DFT results

r2SCAN+rVV10 gives La4SiTe2Se [P2/m] a mean atomic volume of 31.6 Å3/atom. DFT-r2SCAN gives Hf7Sb2As2 [Imm2] a mean atomic volume of 20.9 Å3/atom. DFT-r2SCAN gives CaLa3Pd8 [R3m] a mean atomic volume of 19.7 Å3/atom. r2SCAN+rVV10 gives C14H18N4O3 [P-1] a mean atomic volume of 8.9 Å3/atom. DFT-r2SCAN predicts that PdPt2In2 [C2/c] has a mean atomic volume of 17.2 Å3/atom. DFT-r2SCAN predicts that HfCo [Cmcm] has a mean atomic volume of 15.8 Å3/atom. When HfCo (Pm-3m) is measured, the volume is 15.84 Å³/atom (diffraction). r2SCAN+rVV10 predicts that HgIBr3 [C2/m] has a mean atomic volume of 38.0 Å3/atom. r2SCAN+rVV10 predicts that ordered In1.5Ga0.5Br3 [Cmc21] has a mean atomic volume of 34.9 Å3/atom.